DFT results

Experimentally, KNa3WO5 (C2/m) has a volume of 15.13 Å³/atom (diffraction). Within GGA-PBE, KNa<sub>3</sub>WO<sub>5</sub> (space group C2/m) is found to have a V/N of 15.3 Å³ per atom.
Ba3CdS4 (space group I-43m) was studied in GGA-PBE, where its V/N equals 27.6 Å³ per atom.